Calculated properties

r²SCAN gives RbBe₂F₅ (space group C2) a unit cell dimension a of 8.184 Å, a lattice parameter b of 4.475 Å, a density ρ of 2.934 g/cm^3, an average nearest-neighbor distance ⟨dNN⟩ of 1.684 Å, a β (conventional cell) of 94.75 ° and a d_min(Be–first shell) of 1.489 Å.
r²SCAN predicts that copper germanium sulfide (space group Imm2) (+2.4% [001] uniaxial strain) has a unit cell dimension a of 3.707 Å, a lattice parameter b of 11.03 Å, a unit-cell edge length c of 5.403 Å, a density ρ of 4.450 g/cm^3, an average nearest-neighbor distance ⟨dNN⟩ of 2.251 Å and a d_min(Cu–first shell) of 2.281 Å. In experiments on unstrained Cu2GeS3 (tetragonal), the density is 4.46 g/cm³ (experimental, not X-ray).
HSE predicts that YSH (space group P6₃/mmc) (under biaxial strain of +1% in the (112̄0) plane) has a unit cell dimension a of 3.776 Å, a unit-cell edge length c of 7.464 Å, a density ρ of 4.427 g/cm^3, an average nearest-neighbor distance ⟨dNN⟩ of 2.396 Å, a d_min(Y–first shell) of 2.166 Å and a maximum distance from Y to its first-shell neighbors of 2.184 Å.
GGA-PBEsol predicts that Y2NiZn (space group P4/mmm) has a unit cell dimension a of 3.420 Å, a unit-cell edge length c of 6.881 Å, a density ρ of 6.229 g/cm^3 and an average nearest-neighbor distance ⟨dNN⟩ of 2.940 Å.
r²SCAN predicts that dihafnium sulfide (space group P3̄m1) has a unit cell dimension a of 3.430 Å, a unit-cell edge length c of 5.687 Å, a density ρ of 11.15 g/cm^3, an average nearest-neighbor distance ⟨dNN⟩ of 2.592 Å and an average bond length from Hf to its 3 closest atoms of 2.592 Å. Experiment gives Hf2S (P63/mmc) a density of 11 g/cm³ (x-ray).
r2SCAN+D3(BJ) gives Sn3GeS2Se6 (space group P3m1) (+1.6% biaxial strain in the (0001) plane) a unit cell dimension a of 3.788 Å, a unit-cell edge length c of 24.19 Å, a density ρ of 5.340 g/cm^3, an average nearest-neighbor distance ⟨dNN⟩ of 2.650 Å, a d_min(Ge–first shell) of 2.618 Å and a maximum distance from Ge to its first-shell neighbors of 2.620 Å.
r²SCAN predicts that Mg2Pd3Sb (space group C2/m) has a unit cell dimension a of 7.870 Å, a lattice parameter b of 4.555 Å, a unit-cell edge length c of 5.548 Å, a density ρ of 8.176 g/cm^3, an average nearest-neighbor distance ⟨dNN⟩ of 2.743 Å and an average bond length from Sb to its 8 closest atoms of 2.785 Å.
r²SCAN predicts that copper indium telluride (space group I4̄2d) has a unit cell dimension a of 6.233 Å, a unit-cell edge length c of 12.49 Å, a density ρ of 5.937 g/cm^3, an average nearest-neighbor distance ⟨dNN⟩ of 2.645 Å and a closest interatomic contact involving copper of 2.585 Å. In the lab, it shows a = 6.179, c = 12.365 Å (chalcopyrite, 298 K) and a density of 6.1 g/cm³ (chalcopyrite).
r²SCAN gives TaNbCu₃Al₃ (space group P4mm) a unit cell dimension a of 3.845 Å, a unit-cell edge length c of 7.917 Å, a density ρ of 7.738 g/cm^3 and an average nearest-neighbor distance ⟨dNN⟩ of 2.632 Å.
r²SCAN predicts that Ba₃Pb₂SnS₆ (space group C2) has a unit cell dimension a of 7.618 Å, a lattice parameter b of 13.29 Å, a unit-cell edge length c of 7.569 Å, a density ρ of 5.219 g/cm^3, an average nearest-neighbor distance ⟨dNN⟩ of 2.888 Å and a β (conventional cell) of 109.2 °.
r²SCAN gives ordered Mg₀.₂Cd₀.₄Hg₀.₄S (space group Imm2) a unit cell dimension a of 4.147 Å, a lattice parameter b of 4.149 Å, a unit-cell edge length c of 29.13 Å, a density ρ of 5.370 g/cm^3 and an average nearest-neighbor distance ⟨dNN⟩ of 2.523 Å.
GGA-PBEsol gives Al3P2As (space group Imm2) (+1.5% biaxial strain in the (100) plane) a unit cell dimension a of 3.880 Å, a lattice parameter b of 11.92 Å, a unit-cell edge length c of 5.618 Å, a density ρ of 2.784 g/cm^3, an average nearest-neighbor distance ⟨dNN⟩ of 2.398 Å and a d_min(P–first shell) of 2.386 Å.
r²SCAN predicts that AlB₂N₃ (space group I4̄m2) (external pressure of 1.5 GPa) has a unit cell dimension a of 2.708 Å, a unit-cell edge length c of 11.88 Å, a density ρ of 3.456 g/cm^3, an average nearest-neighbor distance ⟨dNN⟩ of 1.646 Å, a d_min(N–first shell) of 1.610 Å and a maximum distance from N to its first-shell neighbors of 1.617 Å.
r²SCAN predicts that SrCu₂Sn₂ (space group C2/m) (+1% [001] uniaxial strain) has a unit cell dimension a of 11.24 Å, a lattice parameter b of 4.307 Å, a unit-cell edge length c of 4.883 Å, a density ρ of 6.687 g/cm^3, an average nearest-neighbor distance ⟨dNN⟩ of 2.718 Å and a d_min(Sr–first shell) of 3.187 Å. Measurements on SrCu2Sn2 (C2/m) find a = 11.197, b = 4.322, c = 4.859 Å (single crystal, diffraction, on the paper's own axes).
r²SCAN gives BaAgZn₂Ga (space group Imm2) (external pressure of 4 GPa) a unit cell dimension a of 4.589 Å, a lattice parameter b of 4.652 Å, a unit-cell edge length c of 9.916 Å, a density ρ of 6.992 g/cm^3, an average nearest-neighbor distance ⟨dNN⟩ of 2.720 Å and a d_min(Ag–first shell) of 2.607 Å.
HSE gives HgZn₂TeSe₂ (space group Imm2) a unit cell dimension a of 4.249 Å, a lattice parameter b of 4.223 Å, a unit-cell edge length c of 18.04 Å, a density ρ of 6.328 g/cm^3, an average nearest-neighbor distance ⟨dNN⟩ of 2.552 Å and an average bond length from Te to its 4 closest atoms of 2.711 Å.
r²SCAN gives Li₂CdSiSe₂Te₂ (space group Fmm2) a unit cell dimension a of 8.336 Å, a lattice parameter b of 8.656 Å, a unit-cell edge length c of 12.02 Å, a density ρ of 4.346 g/cm^3, an average nearest-neighbor distance ⟨dNN⟩ of 2.467 Å and an average bond length from Se to its 4 closest atoms of 2.530 Å.
r²SCAN predicts that Ta₂Se₃ (space group P2₁/m) (under biaxial strain of -2.4% in the (100) plane) has a unit cell dimension a of 6.695 Å, a lattice parameter b of 3.343 Å, a unit-cell edge length c of 9.047 Å, a density ρ of 10.11 g/cm^3, an average nearest-neighbor distance ⟨dNN⟩ of 2.563 Å and a d_min(Ta–first shell) of 2.516 Å. When Ta2Se3 (P21/m) is measured, a = 6.495, b = 3.408, c = 9.206 Å (cell quoted from ICSD 42982, on the paper's own axes). When unstrained Ta2Se3 (Mo2S3 type, P21/m) is measured, the density is 10.04 g/cm³ (X-ray density, X-ray diffraction).
r²SCAN gives ZrNbMo (space group Imma) a unit cell dimension a of 5.361 Å, a lattice parameter b of 5.582 Å, a unit-cell edge length c of 7.688 Å, a density ρ of 8.087 g/cm^3 and an average nearest-neighbor distance ⟨dNN⟩ of 2.859 Å.
HSE predicts that BaAu₂SnS₂Se₂ (space group C2) has a unit cell dimension a of 10.57 Å, a lattice parameter b of 8.281 Å, a unit-cell edge length c of 6.690 Å, a density ρ of 6.287 g/cm^3, an average nearest-neighbor distance ⟨dNN⟩ of 2.486 Å and a β (conventional cell) of 128.1 °.
GGA-PBEsol gives AcBr₂I (space group Cmcm) a unit cell dimension a of 4.716 Å, a lattice parameter b of 12.00 Å, a unit-cell edge length c of 9.308 Å, a density ρ of 6.480 g/cm^3 and an average nearest-neighbor distance ⟨dNN⟩ of 3.203 Å.
r²SCAN gives Tl₂PdCl₃Br (space group Amm2) (-1.6% [001] uniaxial strain) a unit cell dimension a of 4.258 Å, a lattice parameter b of 10.50 Å, a unit-cell edge length c of 9.899 Å, a density ρ of 5.264 g/cm^3, an average nearest-neighbor distance ⟨dNN⟩ of 2.611 Å and a d_min(Cl–first shell) of 2.316 Å.
r²SCAN predicts that Ru₃P₂ (space group P3̄m1) has a unit cell dimension a of 3.791 Å, a unit-cell edge length c of 5.527 Å, a density ρ of 8.815 g/cm^3 and an average nearest-neighbor distance ⟨dNN⟩ of 2.319 Å.
r²SCAN gives ordered PbGeS₀.₅Te₁.₅ (space group R3m) a unit cell dimension a of 4.290 Å, a unit-cell edge length c of 44.69 Å, a density ρ of 6.814 g/cm^3 and an average nearest-neighbor distance ⟨dNN⟩ of 2.903 Å.